Computed values

formula; symmetry; case; theory; remark; result; lab value
In5P4As (100); Imm2; 6.4 Å thin film; PBE; -; conduction band minimum below the vacuum level 4.45 eV; -
Na3N (trisodium nitride); P6/mmm; (11-20) slab, 6.6 Å thin film; AM05; -; E_surf 0.46 J/m2; -
RuPt4; I4/mmm; -; PBE; -; "lattice parameter a 2.765 angstrom; cell parameter along the c axis 19.86 angstrom; D_calc 19.27 g/cc; avg. NN distance rNN 2.732 angstrom; shortest interatomic distance 2.710 angstrom"; -
AlInN2; Pmc2_1; -; PET-OMat-S (machine-learned potential); -; cell volume per atom 13.1 Å³ per atom; -
CoNi3Si8; Pmmm; neutral Ni vacancy (site 2 of 2), 24-atom cell, from the pure elements; PET-OMat-S (machine-learned potential); -; E_form 2.48 eV; -
InGaP2 (11-20); P3m1; 8.1 Å thin film; r2SCAN; doubtful: it includes the strain energy of another functional's geometry; E_surf 0.64 J/m2; -
TiNb3Mo2C3; P3m1; -; LAK; -; DOS within ~0.4 eV of EF 0.480 states/eV per atom; -
Al2GeSiO7; Cm; (010) surface, 7.8 Å film; r²SCAN+D3(BJ)-ATM; -; conduction band minimum below the vacuum level 4.03 eV; -
BeCl2 (beryllium dichloride); P-3m1; -; HSE06; -; theoretical minimum direct band gap 7.749 eV; -
WSn2; P6222; (0001) surface, 7.5 Å film; CHGNet 0.3.0 (machine-learned potential); -; E_surf 0.11 J/m2; -
CuInSSe; Pmm2; point defect V_In^0, 32 atoms per supercell; PBE+D3; -; "theoretical maximum gap around the Fermi energy 0.335 eV; theoretical electronic gap between occupied and empty levels 0.000 eV"; undoped CuInSSe (alloy, I-42d): band gap 1.2 eV
AlGaN2; Cm; point defect H_i^0, (11-20) biaxial strain ε = -1%, 32-atom cell, relative to the pure elements; AM05; doubtful: it includes the strain energy of another functional's geometry; E_form 3.25 eV; -
Fe3CoPdNi; Amm2; (010) surface, 5.3 Å film; PBEsol; -; E_vac − EF 4.55 eV; -
SnPtS4; -; sheet; HSE06; -; IP 6.81 eV; -
ZrO2; P42/nmc; under -1.2% of biaxial strain in the (001) plane; GLLB-SC; -; "theoretical maximum gap around the Fermi energy 7.276 eV; theoretical electronic gap between occupied and empty levels 7.276 eV"; unstrained ZrO2 (tetragonal, P42/nmc): band gap 5.8 eV
TiSe (titanium(II) selenide); Pnma; (001) slab, 12.3 Å thin film; PBE; -; DOS within ~0.2 eV of EF 1.112 states/eV per atom; -
MnNiCl2Br2; C2/m; -; rVV10; -; "VRH shear modulus G 11.90 GPa; Young's modulus E in the Hill approximation 31.02 GPa; largest atomic spin magnetic moment 4.327 Bohr magnetons"; -
SrAgNiAs2 (100); I-4m2; 4.3 Å thin film; PET-OMat-S (machine-learned potential); -; E_surf 0.56 J/m2; -
Mo7RuN8; P-3m1; -; PBE+D2; -; DOS within ~0.4 eV of EF 0.489 states/eV per atom; -
MgSc3Ag4; Im-3m; -; PET-MAD-S 1.6 (machine-learned potential); -; "VRH shear modulus G 29.58 GPa; Young's modulus E in the Hill approximation 78.24 GPa; highest Gamma-point phonon wavenumber of the calculated cell 215.2 cm^-1; mixing energy relative to ScAg and MgAg in the Pm-3m structure 33.77 meV atom⁻¹; νH 0.323; longitudinal sound speed in the polycrystalline material 4.264 km s⁻¹"; -
gupeiite (triiron silicide); -; (110) slab, 5.9 Å thin film; WC; -; total magnetic moment per atom 1.56 μB per atom; -
Sc3InN4; Pmmm; -; LDA; -; E_form -1.68 eV per atom; -
KLaTiO4; P4/nmm; (100) surface, 3.8 Å film; PET-MAD-S 1.6 (machine-learned potential); -; E_surf 0.78 J/m2; -
rock-salt AgCl; Fm-3m; (001) surface, 8.2 Å film; r2SCAN; -; IP 5.52 eV; AgCl (Fm-3m): ionisation energy 6 eV (photoemission threshold)
zinc-blende aluminum monophosphide (110); -; 5.8 Å thin film; HSEsol; -; conduction band minimum below the vacuum level 5.04 eV; -
TiVO4 (100); Pmn2_1; 8.7 Å thin film; r2SCAN; -; total magnetic moment per atom 0.17 μB per atom; -
Ga2AlSb3; P3m1; point defect V_Al^0, 24-site supercell, all Δμ = 0 relative to the elemental phases; PET-MAD-S 1.6 (machine-learned potential); -; E_form 2.56 eV; -
CuSnO2; P4mm; sheet, 2-layer; vdW-DF; doubtful; E_vac − EF 4.81 eV; -
Si2CGe; R3m; (11-20) surface, 3.5 Å film; PBE; -; conduction band minimum below the vacuum level 4.23 eV; -
WSeTe; P63mc; sheet, 2 layers; HSE06; -; theoretical energy gap 1.26 eV; -
ZrOsP; P-62m; point defect Ta_Zr, 11.1% Ta doping; r2SCAN; -; DOS within ~0.4 eV of EF 0.351 states/eV per atom; -
InAl2GaO6; R3; -; PBE; -; "D_calc 5.549 g/cc; avg. NN distance rNN 1.926 angstrom; lattice parameter a 5.069 angstrom; cell parameter along the c axis 13.49 angstrom; mean interatomic distance between gallium and its 6 nearest neighbouring atoms 2.038 angstrom; mean interatomic distance between aluminum and its 6 nearest neighbouring atoms 1.955 angstrom"; -